Computed values

## GaAlAsSb [Pmm2, no. 25]
PBE results
atomic volume: 27.0 Å^3/atom

## HfO2 [Pa-3]
PBE results
remark: doubtful
atomic volume: 11.7 Å^3/atom
measured: HfO2 (P21/c): volume = 11.53 Å³/atom (diffraction)

## ordered Sn0.25Si0.75O2 [Cmmm, no. 65], -1.2% uniaxial strain along [100]
PBEsol results
atomic volume: 8.8 Å^3/atom

## Ta2NbN3 [P-6, no. 174], -0.75% biaxial strain in the (10-10) plane
SevenNet-l3i5 (machine-learned potential) results
atomic volume: 11.6 Å^3/atom

## K6Si2O7 [P21/c, no. 14], +0.8% uniaxial strain along [010]
r2SCAN results
atomic volume: 17.0 Å^3/atom
measured: unstrained K6Si2O7 (P21/c): volume = 17.05 Å³/atom (diffraction)

## ordered GaP0.75As0.25 [Amm2, no. 38]
r2SCAN+D4 results
atomic volume: 20.6 Å^3/atom

## CdZn2Se3 [Cm, no. 8], Imm2 order
Stillinger-Weber (force field) results
atomic volume: 24.3 Å^3/atom

## ZnSiN2 [P3m1, no. 156], +2.25% biaxial strain in the (0001) plane
MACE-MPA-0 (machine-learned potential) results
atomic volume: 11.3 Å^3/atom

## Cs4PtPdF12 [R-3m]
PBE results
atomic volume: 21.8 Å^3/atom

## Sr5Si3 [I4/mcm], +1% biaxial strain in the (001) plane
PBE results
atomic volume: 32.8 Å^3/atom
measured: unstrained Sr5Si3 (I4/mcm): volume = 32.17 Å³/atom (298 K, diffraction)

## Ta2NbAsO10 [Amm2, no. 38]
PET-OMat-S+D3(BJ) (machine-learned potential) results
atomic volume: 16.2 Å^3/atom

## InGaPAs [R3m, no. 160], +0.75% biaxial strain in the (0001) plane
GFN1-xTB (tight binding) results
atomic volume: 24.7 Å^3/atom

## W8CoCuSi2 [P422, no. 89]
PBEsol results
atomic volume: 14.2 Å^3/atom

## NbVC [P3m1, no. 156]
LDA results
atomic volume: 12.0 Å^3/atom

## rhombohedral GeTe
revPBE results
atomic volume: 29.5 Å^3/atom
measured: GeTe (Fm-3m): volume = 27.16 Å³/atom (diffraction)

## TaW3O8 [Pmmm, no. 47], -0.75% biaxial strain in the (100) plane
PET-OMAD-S (machine-learned potential) results
atomic volume: 11.1 Å^3/atom

## Pd4In [P-6m2]
PBEsol results
atomic volume: 15.8 Å^3/atom

## Pd [Fm-3m]
MEAM (force field) results
atomic volume: 14.7 Å^3/atom
measured: volume = 14.71 Å³/atom (diffraction)

## MnSO4 [Cmcm]
PET-OMat-S+D3(BJ) (machine-learned potential) results
atomic volume: 12.2 Å^3/atom
measured: volume = 12.09 Å³/atom (diffraction)

## Sn [Immm]
rVV10 results
atomic volume: 28.9 Å^3/atom
measured: Sn (I41/amd): volume = 27.06 Å³/atom (298 K, diffraction)

## TiVO3 [R3c]
PBE results
atomic volume: 10.3 Å^3/atom

## A-type La2O3, +1% uniaxial strain along [0001]
PBE+D3(BJ) results
atomic volume: 16.4 Å^3/atom
measured: unstrained La2O3 (Ia-3): volume = 18.62 Å³/atom (diffraction)

## SrTiNi2Sb2 [R3m]
BLYP results
atomic volume: 22.6 Å^3/atom

## Mo7CrN8 [P3m1, no. 156]
PBEsol results
atomic volume: 9.6 Å^3/atom